Simulation summary

Tl2VO3 (P21/m, #11) was studied in r2SCAN+U, where its volume equals 19.5 Å³/atom. Within r2SCAN+rVV10, SrPtH3 (C2/c, #15) is found to have a volume of 12.8 Å³/atom. Within DFT-r2SCAN, layered perovskite Sr2RuO4 (I4/mmm, #139) is found to have a volume of 13.7 Å³/atom. Measurements on Sr2RuO4 (I4/mmm) find a volume of 13.64 Å³/atom (diffraction). MgIrSbS3 (P21, #4) was studied in r2SCAN+rVV10, where its volume equals 18.9 Å³/atom. Within r2SCAN+rVV10, Te4S (C2, #5) is found to have a volume of 32.3 Å³/atom. Within r2SCAN+rVV10, Sr2Eu(PO4)2 (R-3m, #166) is found to have a volume of 12.6 Å³/atom. MnTiO4 (I41md, #109) was studied in r2SCAN+U, where its volume equals 9.9 Å³/atom. Within r2SCAN+rVV10, Pr2O2S (P-3m1, #164) is found to have a volume of 19.1 Å³/atom. NdAsSe (Amm2, #38) was studied in r2SCAN+rVV10, where its volume equals 24.4 Å³/atom. Within DFT-r2SCAN, Pb3HgTi4O12 (I4mm, #107) is found to have a volume of 12.9 Å³/atom. NaSb (Pnma, #62) was studied in DFT-r2SCAN, where its volume equals 29.2 Å³/atom. As measured, NaSb (P21/c) has a volume of 29.80 Å³/atom (diffraction). Within DFT-PBEsol, ScHfC2 (R-3m) is found to have a volume of 12.3 Å³/atom. CuMg5O6 (P4/mmm, #123) was studied in r2SCAN+U, where its volume equals 9.3 Å³/atom. MgTc2B2 (P4/mbm) was studied in DFT-r2SCAN, where its volume equals 10.6 Å³/atom. Hf4C3 (R-3m, #166) was studied in DFT-r2SCAN, where its volume equals 14.2 Å³/atom. Within DFT-r2SCAN, Gd4Ti3O12 (P-1) is found to have a volume of 11.5 Å³/atom. CuMg4O5 (I4/m, #87) was studied in r2SCAN+U, where its volume equals 9.3 Å³/atom. Within r2SCAN+D4, Si6As8Se3 (P31m, #157) is found to have a volume of 24.6 Å³/atom. Within DFT-r2SCAN, Hf2Te (C2/m, #12) is found to have a volume of 24.1 Å³/atom. ordered Mg0.5Zn0.5Te (R3m, #160) was studied in r2SCAN+rVV10, where its volume equals 30.7 Å³/atom. TlBiTeSe (R3m, #160) was studied in HSE06+D3, where its volume equals 30.6 Å³/atom. Within r2SCAN+rVV10, In5Pb2Te2 (P4/nmm) is found to have a volume of 30.0 Å³/atom. BePO2N (Cc, #9) was studied in DFT-r2SCAN, where its volume equals 10.2 Å³/atom. Ti2Tc5Ge2 (P3m1, #156) was studied in DFT-PBEsol, where its volume equals 14.0 Å³/atom.